Simulation summary

[r²SCAN+rVV10] Cd2MnI6 (P-31m): lowest zone-centre optic mode frequency (negative when imaginary) = 37.33 1/cm
[MACE-MPA-0 (machine-learned potential)] CaPdSb2O6 (R3): lowest zone-centre optic mode frequency (negative when imaginary) = 77.84 1/cm
[DFT-r2SCAN] B33 NiTi (Cmcm), -1% biaxial strain in the (001) plane: volume = 13.4 Å^3/atom; vs measured: unstrained NiTi (P21/m): volume 13.69 Å³/atom (diffraction)
[OFR2] HfW (Fd-3m): heat of formation = 0.13 eV per atom
[r²SCAN+SOC] BaRh3Ga2 (P6/mmm): mean density of states in a window of roughly ±0.2 eV centred on EF = 0.402 states/eV per atom
[r²SCAN+rVV10] Hf2ReS3Te3 (P3m1): heat of formation = -0.91 eV per atom
[optPBE-vdW] MgAuIn (F-43m): mean density of states in a window of roughly ±0.2 eV centred on EF = 0.407 states/eV per atom, average Fermi velocity = 10.38 10⁵ m/s, VRH shear modulus G = 17.51 GPa, E_Hill = 47.94 GPa, elastic modulus C11 = 82.89 GPa, elastic modulus C12 = 49.90 GPa
[DFT-HSE06] MgScGaO4 (Imma): calculated lowest direct bandgap = 4.782 eV